Crystal	Space group	Theory	Formation energy from the elements [eV/atom]	experiment
Ti2Pt2AlSb	I-42d	DFT (r2SCAN)	-1.00	-
Mg7 Pd2 Zn2	C2/m, #12	DFT (r2SCAN)	-0.35	-
In2 Mg2 Pt3	R-3m, #166	DFT (r2SCAN)	-0.71	-
Co1 Pd1	Pmma, #51	DFT (r2SCAN)	0.04	-
phosphorus oxynitride	P1, #1	DFT (r2SCAN)	-1.27	PON (alloy, I-42d): formation enthalpy -371.7 kJ/mol (298 K, high-temperature solution calorimetry in sodium molybdate melt)
Au1 La1 Pt1	Pmma, #51	DFT (r2SCAN)	-1.02	-
Ge3 Rh4 Sc1 Y2	P-4m2, #115	DFT (r2SCAN)	-0.98	-
Al3 S1 Zr5	P63/mcm, #193	DFT (r2SCAN)	-0.79	-